SrNb2O6 (P4/mmm), +2.25% biaxial strain in the (001) plane, other dimensions held by DFT (PBEsol) -> mean distance to the nearest neighbour 2.068 Å, shortest distance from Sr to its first shell of neighbours 2.730 Å, longest distance from Sr to its first shell of neighbours 2.837 Å
MgZnO2 (P3m1), +1% biaxial strain in the (0001) plane, other dimensions held by HSE06@PBE -> calculated band gap 3.25 eV [experiment: MgZnO2 (alloy, P63mc): band gap = 4.5 eV (film)]
scheelite-type NaO₄I, (001) plane strained biaxially by +3%, remaining dimensions unchanged by optB88-vdW -> calculated smallest direct gap 1.431 eV
titanium tantalum silicide TiTaSi₂ (No. 166), (0001) plane strained biaxially by +2% by DFT (PBE) -> lattice constant a 3.674 Å, lattice constant c 17.32 Å, density 7.011 g/cm³, mean distance to the nearest neighbour 2.557 Å, shortest distance from Ta to its first shell of neighbours 2.584 Å, longest distance from Ta to its first shell of neighbours 2.584 Å
Al₂TeSe (No. 8) by PBE+D3(BJ) (remark: doubtful) -> mean electron effective mass 0.38 electron masses
Bi₄NO₄Br (No. 12), [010] axis strained uniaxially by -3% by DFT (PBEsol) -> longest distance from O to its first shell of neighbours 2.464 Å, mean transverse strain 0.964 %
SiPCl (No. 1), [001] axis strained uniaxially by -0.8% by GLLB-SC (remark: doubtful) -> mean electron effective mass 1.01 electron masses
Pd₄SiGe₃ (No. 107), [100] axis strained uniaxially by -2.4% by DFT (PBE) -> volume 15.5 Å³ per atom
intermetallic Cu₂CoNi (No. 119) by PET-OMat-S (machine-learned potential) -> volume 11.3 Å³ per atom
WMo3S8 (Pmm2) by r2SCAN+rVV10 (remark: doubtful: two programs disagree under rev-vdW-DF2) -> hole mass (harmonic mean over directions) 0.729 m_e
PtMoS4 (P2/m) by WC -> density of states within about 0.2 eV of the Fermi level 0.560 states/eV per atom
Na₄MnTe₂Cl₂ (No. 139) by DFT (PBE) (remark: not the ground state) -> net magnetic moment 0.55 μB per atom
bismuth aluminum antimonide BiAlSb₂ (No. 115) by MACE-MPA-0+D3(BJ) (machine-learned potential) -> lowest optical phonon at the zone centre (negative if imaginary) 22.79 cm⁻¹
HfVN2F2 (Pm) by DFT (PBEsol) -> net magnetic moment 0.17 μB per atom
scandium indium nitride ScInN₂ (No. 31), +2.4% [001] uniaxial strain, lateral dimensions fixed by r2SCAN+D3(BJ) -> hole mass (harmonic mean over directions) 1.037 m_e, energy relative to the unstrained cell 4.821 meV/atom, uniaxial stress, positive in tension 4.316 GPa
cadmium gallium oxide (No. 160) by DFT (PBEsol) -> mean electron effective mass 0.21 electron masses
intermetallic Fe₃Sn (No. 194), NM calculation by BLYP -> density of states within about 0.2 eV of the Fermi level 3.314 states/eV per atom, energy relative to the ferromagnetic start 497.1 meV per Fe atom
indium gallium aluminum arsenide In₂GaAlAs₄ (No. 6), (100) plane strained biaxially by -3% by DFT (PBE) -> energy relative to the unstrained cell 20.08 meV/atom, mean in-plane stress, positive in tension -4.107 GPa
H₄NiO₂Cl₂ (No. 12) by DFT (PBEsol) -> net magnetic moment 0.22 μB per atom
CsInClBr (No. 99) by HSE06@PBE -> calculated band gap 3.39 eV
intermetallic NbMo (No. 65) by DFT (PBEsol) -> volume 16.4 Å³ per atom
intermetallic RhCo (No. 166), +2% [1-100] uniaxial strain, lateral dimensions fixed by DFT (PBEsol) -> density of states within about 0.2 eV of the Fermi level 1.536 states/eV per atom, mean Fermi velocity 3.547 10⁵ m/s, spin polarisation near the Fermi level -20.94 %, largest spin moment on one atom 1.770 μB, energy relative to the unstrained cell 6.198 meV/atom, uniaxial stress, positive in tension 8.326 GPa
zirconium titanium selenide ZrTiSe₄ (No. 125) by DFT (PBE) -> density 5.435 g/cm³, mean distance to the nearest neighbour 2.539 Å, lattice constant a 6.624 Å, lattice constant c 6.336 Å, mean distance from the Se site to its first shell of neighbours 2.481 Å
intermetallic Mo₆Cr₇ (No. 166) by DFT (PBE) -> lowest optical phonon at the zone centre (negative if imaginary) 90.64 cm⁻¹
sodium copper oxide Na₃CuO₃ (No. 136), (110) plane strained biaxially by +1.5%, remaining dimensions unchanged by SevenNet-0 (machine-learned potential) -> energy relative to the unstrained cell 2.284 meV/atom, mean in-plane stress, positive in tension 1.706 GPa
GeSi₂O₆ (No. 5), (100) plane strained biaxially by -0.75% by PET-OMat-S (machine-learned potential) -> energy relative to the unstrained cell 0.431 meV/atom, mean in-plane stress, positive in tension -0.680 GPa
manganese cobalt gold antimonide Mn₂CoAuSb₂ (No. 160) by DFT (PBE) -> volume 19.1 Å³ per atom
Hf2ZrNbO8 (Pmm2), +2.4% biaxial strain in the (010) plane, other dimensions held by DFT (LDA) -> mean distance to the nearest neighbour 2.044 Å, shortest distance from Hf to its first shell of neighbours 2.044 Å, longest distance from Hf to its first shell of neighbours 2.407 Å
PbSnSeTe (No. 160), pressurized to 2 GPa by DFT (PBEsol) (remark: without LO-TO splitting) -> highest zone-center phonon frequency 129 cm⁻¹
intermetallic WMo (No. 67), (100) plane strained biaxially by +2% by DFT (PBEsol) -> volume 15.9 Å³ per atom
In2GaAlSb4 (R3m) by DFT (PBEsol) (remark: without LO-TO splitting) -> highest zone-center phonon frequency 310 cm⁻¹
Co₃NiSb₃As₅ (No. 6) by DFT (r2SCAN) -> density of states within about 0.4 eV of the Fermi level 0.326 states/eV per atom